DFT results

Within MACE-MPA-0 (machine-learned potential), TaCr2BC (Pmc21) is found to have a volume of 10 Å^3/atom.
Experimentally, CeCu2Si2 (I4/mmm) has a volume of 16.59 Å³/atom (198 K, diffraction). CeCu2Si2 (I4/mmm) was studied in LDA, where its volume equals 15 Å^3/atom.
Within vdW-DF-C09, CsRbPdSi2 (P3m1) is found to have a volume of 41 Å^3/atom.
TaAs (I41md) (+1% uniaxial strain along [100]) was studied in HSE06, where its volume equals 17 Å^3/atom.
Within r2SCAN, ZrNb3Os (R3m) is found to have a volume of 18 Å^3/atom.
Sr6N2BiSb (Fm-3m) was studied in PBEsol, where its volume equals 27 Å^3/atom.
Within r²SCAN+D3(BJ), Hf2Sn3Se10 (C2/m) is found to have a volume of 26 Å^3/atom.
Within PBEsol, MgZr3N4 (Pm-3m) is found to have a volume of 11 Å^3/atom.
Hf4Pt4Zn3Cd (P-1) (-1.2% equibiaxial strain in (010)) was studied in r2SCAN, where its volume equals 17 Å^3/atom.
Within PBEsol, Ta5WRu6 (Immm) is found to have a volume of 15 Å^3/atom.
In2Al6Sb5As3 (P3m1) was studied in PET-OMAD-S (machine-learned potential), where its volume equals 28 Å^3/atom.
BaNa2GeSSe3 (Cm) (+1% equibiaxial strain in (001)) was studied in r2SCAN, where its volume equals 27 Å^3/atom.
Within SG4, ordered Zr0.25Ti0.75O2 (Pm) ([010] axis strained uniaxially by +2.4%) is found to have a volume of 12 Å^3/atom.
TiTaFeCo (F-43m) (-1% equibiaxial strain in (001)) was studied in MACE-MPA-0 (machine-learned potential), where its volume equals 14 Å^3/atom.
SbTeSe3 (P21/m) (P = 1.5 GPa) was studied in PET-OMat-S (machine-learned potential) (remark: doubtful: the cell's symmetry or starting geometry may have kept it from a lower structure), where its volume equals 30 Å^3/atom.
Within r2SCAN, MnFeGe (Pmmn) is found to have a volume of 13 Å^3/atom.
Within MACE-MPA-0 (machine-learned potential), V2Cu (Fmmm) (+1.6% equibiaxial strain in (001)) is found to have a volume of 13 Å^3/atom.
SrNi2P2 (I4/mmm) was studied in PET-OMat-S (machine-learned potential), where its volume equals 17 Å^3/atom.
Measurements on unstrained CuAlS2 (I-42d) find a volume of 18.57 Å³/atom (diffraction). Within r2SCAN, chalcopyrite CuAlS2 (I-42d) (+1% equibiaxial strain in (001)) is found to have a volume of 18 Å^3/atom.
K2In2S3Te (C2) (+2% equibiaxial strain in (010)) was studied in PET-OMat-S (machine-learned potential), where its volume equals 34 Å^3/atom.
Ti6PdSe2 (P-62m) was studied in PBEsol, where its volume equals 16 Å^3/atom.
CaZrSeO6 (P312) (+0.8% equibiaxial strain in (11-20)) was studied in PET-OMAD-S+D3(BJ) (machine-learned potential), where its volume equals 13 Å^3/atom.
UIr2Ge2 (I4/mmm) (+2% biaxial strain in the (001) plane) was studied in CHGNet 0.3.0 (machine-learned potential) (remark: not the ground state), where its volume equals 18 Å^3/atom.
Within PET-MAD-S 1.6+D3(BJ) (machine-learned potential), La2Se2HF (P-6m2) is found to have a volume of 20 Å^3/atom.